First-principles data

Formula & Space group & System & Method & Volume [Å3/atom] & measured \\
\hline
La2PdIrIn4 & Amm2 & - & BEEF-vdW & 24.5 & - \\
Ba3BrPbSbSe2 & Immm & - & r²SCAN & 37.5 & - \\
8H-silicon carbide & - & at 2 GPa & GGA-PBEsol & 10.2 & SiC (8-layer polytype, P63mc) at ambient pressure: volume 10.34 Å³/atom (diffraction) \\
La3Au3SbAs2H3 & R3 & - & GGA-PBEsol & 18.8 & - \\
Y2Se2Te & Immm & - & vdW-DF-C09 & 30.8 & - \\
CaGaH5 & P21 & +2% biaxial strain in the (001) plane & SevenNet-l3i5 (machine-learned potential) & 11.1 & - \\
CaPd2Sn & R-3m & - & r2SCAN+rVV10 & 20.5 & - \\
AlInMg3S6 & R3m & - & LDA & 21.4 & - \\